DFT results

Q: What does SCAN+rVV10 give for AgRhAl4Cu4 in P4/m?
A: The volume per atom is 12.9 Å3/atom.

Task: estimate the PBEsol+DMFT result for a film with its surfaces parallel to the (10-11) planes of BaFe2H6 (around 9 Å in thickness, indices relative to the ordered structure's axes, outermost H exchanged for Cl).
Answer: calculated VBM–CBM gap 0.00 eV

Q: What does QSGW give for monoclinic Ga4GeN6Zn in Cm, no. 8?
A: The calculated widest band gap in the vicinity of the Fermi level is 3.322 eV and the calculated gap between the highest occupied and lowest unoccupied levels is 3.322 eV.

Q: What does HSEsol give for the (100) surface of Fe2PdNi in I4/mmm (5.4 Å film) (remark: doubtful: the cells may be in different spin or electronic states, so their differences needn't come from the stated change)?
A: The magnetic moment is 1.91 Bohr magnetons per atom.

Q: What does DFT-PBEsol give for Cu-site Ge (site 2 of 2) in famatinite-type AsCu3Se4 (1-in-12 replacement)?
A: The density of states within about 0.4 eV of the Fermi energy is 0.414 states/eV per atom.

Q: What does DFT-r2SCAN give for triclinic As4SiSnZn2 in P1, no. 1?
A: The density is 5.107 g/cm^3, the ⟨dNN⟩ is 2.401 angstrom, the a is 6.993 angstrom, the cell length b is 6.998 angstrom, the unit-cell edge length c is 8.123 angstrom and the average distance between Sn and its 4 nearest neighbours is 2.634 angstrom.

Q: What does DFT-r2SCAN give for Al2B4AsP3Sb2 in Cm?
A: The hole conductivity effective mass (directional harmonic mean) is 0.271 m_0, the GH is 78.94 GPa, the Young's modulus E in the Hill approximation is 189.5 GPa, the mixing energy relative to AlB2P2Sb and AlB2As2Sb in the P3m1 structure is -23.70 meV per atom, the Poisson's ratio (Hill) is 0.200 and the hardness (Vickers, empirical estimate) is 11.92 GPa.

Q: What does HSEsol give for the (001) surface plane of orthorhombic BiBrMnSe2 in Pnma, no. 62 (12.7 Å thick film) (remark: not the ground state)?
A: The magnetic moment is 1.00 Bohr magnetons per atom.

Task: estimate the DFT-r2SCAN result for hexagonal AlCoGd3S7 in P63, no. 173.
Answer: maximum atom-resolved spin moment 6.774 μB

Q: What does DFT-r2SCAN give for Pt-site Mn in cubic CuPtTaZn in F-43m, no. 216 (1-in-8 replacement)?
A: The density of states within about 0.4 eV of the Fermi energy is 0.478 states/eV per atom.

Q: What does DFT-HSE06 give for the (110) surface plane of tetragonal Al4CuNi2Pt in P4mm, no. 99 (4.1 Å thick film)?
A: The calculated VBM–CBM gap is 0.00 eV.

Q: What does PET-OMAD-S (machine-learned potential) give for Mo-site W in tetragonal MoNi2Ru2 in I4mm, no. 107 (1-in-5 replacement)?
A: The substitutional energy is 0.06 eV.

Task: estimate the DFT-HSE06 result for the neutral In vacancy in hexagonal In3Ir2Mg3Rh in P-62m, no. 189 (27-atom host supercell, chemical potentials taken from the elemental phases) (remark: doubtful: it includes the strain energy of another functional's geometry).
Answer: E_form 2.14 eV

Task: estimate the DFT-HSE06 result for Ga2AlB2P5 in Cm.
Answer: calculated VBM–CBM gap 1.41 eV

Task: estimate the DFT-PBEsol result for the neutral Cr vacancy in orthorhombic CrNb5 in Cmmm, no. 65 (Cr-rich environment, 24 atoms per supercell).
Answer: E_form 2.18 eV

Task: estimate the r2SCAN+SOC result for the (100) surface plane of tetragonal GeMoSi in P4/nmm, no. 129 (3.4 Å thick film).
Answer: ionization potential (IP) 4.15 eV

Q: What does DFT-PBEsol give for the (110) surface of Y3NbRu4 in P4/mmm (9.3 Å film)?
A: The density of states within about 0.2 eV of the Fermi energy is 0.922 states/eV per atom.

Task: estimate the r2SCAN+rVV10 result for TiNiSi-type CoGeMn.
Answer: density of states within about 0.4 eV of the Fermi energy 0.303 states/eV per atom, spin polarisation in the vicinity of the Fermi level 17.39 % and maximum atom-resolved spin moment 3.574 μB
In the lab, it shows an ordered moment of 3.54 μB (for Mn, 1.2 K, neutron powder diffraction).

Task: estimate the r2SCAN+SOC result for the (100) surface plane of tetragonal AgCu in P4/nmm, no. 129 (4.3 Å thick film) (remark: doubtful: it includes the strain energy of another functional's geometry).
Answer: surface energy 1.35 J m⁻²

Task: estimate the r2SCANh result for Br-site S (site 2 of 3) in triclinic Br3CuFeI in P1, no. 1 (1-in-12 replacement) (remark: doubtful).
Answer: calculated widest band gap in the vicinity of the Fermi level 0.875 eV

Task: estimate the DFT-PBEsol result for the neutral In vacancy (11-fold site) in tetragonal CoIn5Yb in P4/mmm, no. 123 (28-site supercell) (remark: doubtful: the average over energy may be far from the value at the Fermi level itself, and can even change the other way).
Answer: density of states within about 0.4 eV of the Fermi energy 1.607 states/eV per atom

Q: What does r2SCAN+SOC give for the (100) surface plane of tetragonal Ge2IrTi2 in P4/mnc, no. 128 (6.4 Å thick film) (remark: doubtful: it includes the strain energy of another functional's geometry)?
A: The surface energy is 1.53 J m⁻².

Q: What does AM05 give for a neutral Ga vacancy (site 4 of 6) in Ga6N5Sb in Pm (24-atom cell, from the pure elements) (remark: doubtful: it includes the strain energy of another functional's geometry)?
A: The E_form is 3.79 eV.

Task: estimate the DFT-PBEsol result for monoclinic Cu8HgMgP4 in C2/m, no. 12 (remark: doubtful: the cells may differ in a second way, such as a distortion that only some of them made, so their differences needn't come from the stated change).
Answer: density of states within about 0.4 eV of the Fermi energy 0.249 states/eV per atom

Q: What does MACE-MPA-0 (machine-learned potential) give for Te-site Y in α-tellurium dioxide in P41212, no. 92 (1-in-8 replacement)?
A: The substitutional energy is -6.32 eV.

Task: estimate the DFT-HSE06 result for the (001) surface plane of orthorhombic Ag6Au5Ga in Immm, no. 71 (6.0 Å thick film) (remark: doubtful).
Answer: density of states within about 0.2 eV of the Fermi energy 0.294 states/eV per atom

Task: estimate the DFT-r2SCAN result for orthorhombic CdCl2SSn in Cmcm, no. 63.
Answer: hole conductivity effective mass (directional harmonic mean) 1.620 m_0

Q: What does RS-DDH give for Ga substituting for W in Ba3W2O9 in R-3c (1 in 4) (remark: doubtful)?
A: The calculated widest band gap in the vicinity of the Fermi level is 3.235 eV.

Q: What does DFT-PBEsol give for Ni substituting for Pd (next to 4 Cu, 5 Pd and 3 Y) in Y2Pd5Cu5 in Pmmm (1 in 10)?
A: The substitutional energy is 0.59 eV.

Task: estimate the PET-MAD-S 1.6 (machine-learned potential) result for trigonal In2N3Sc in P3m1, no. 156.
Answer: elastic modulus C44 42.33 GPa, Poisson's ratio (Hill) 0.332, longitudinal sound speed in the polycrystalline material 5.953 km s⁻¹, transverse acoustic velocity vT in polycrystalline form 2.985 km s⁻¹ and Debye temperature from elastic wave velocities 401.8 K

Q: What does HSE03 give for Pt substituting for Pd (site 1 of 4) in NbPd9Ag2 in P4/mmm (1 in 18)?
A: The density of states within about 0.4 eV of the Fermi energy is 0.584 states/eV per atom.

Task: estimate the N12-SX result for trigonal Pb3SSeTe in P3m1, no. 156.
Answer: calculated widest band gap in the vicinity of the Fermi level 1.062 eV and calculated gap between the highest occupied and lowest unoccupied levels 1.062 eV